Simulation summary

formula & symmetry & system & theory & atomic volume [Å3/atom] & observed \\
\hline
In2NSb & R3m & - & DFT (PBEsol) & 21.9 & - \\
AgCuZnSiSe4 & I-4, No. 82 & -0.5% equibiaxial strain in (100) & HSE06 hybrid DFT & 22.9 & - \\
Ba2LaTaO6 & R-3, No. 148 & - & HSE06 hybrid DFT & 16.1 & - \\
TiPt2Ga & P6_3/mmc, No. 194 & - & optB88-vdW & 16.4 & - \\
BTe & P-3m1, No. 164 & - & rVV10 & 21.6 & - \\
KAu3S2 & P-3m1, No. 164 & - & HSE06 hybrid DFT & 29.3 & - \\
MgRuO4F & C2/m, No. 12 & - & r2SCAN meta-GGA & 15.0 & - \\
NbRhCu4 & F-43m, No. 216 & 6 GPa & r2SCAN meta-GGA & 12.3 & - \\
LuCo3B2 & P6/mmm, No. 191 & - & r2SCAN meta-GGA & 10.4 & volume = 10.77 Å³/atom (diffraction) \\
Na2ThAu2Se4 & C2/m & - & PET-MAD-S 1.6 (machine-learned potential) & 24.6 & - \\
ordered Ba1.25Sr0.75Au & Cm, No. 8 & - & SevenNet-l3i5 (machine-learned potential) & 51.1 & - \\
AlSb (aluminium antimonide) & P6_3/mmc, No. 194 & - & DFT (PBEsol) & 23.0 & AlSb (F-43m): volume = 28.86 Å³/atom (diffraction) \\
Y4Co2Pt2BC & I4/mmm, No. 139 & - & GAM & 18.4 & - \\
W2P3 & P-6m2, No. 187 & - & HSE12s & 15.3 & - \\
Bi2Pd & C2/m, No. 12 & - & r2SCAN+D3(BJ)-ATM & 24.6 & Bi2Pd (I4/mmm): volume = 24.46 Å³/atom (diffraction) \\
ordered Ga0.5Al0.5P & P-4m2, No. 115 & 3 GPa & r2SCAN meta-GGA & 19.7 & - \\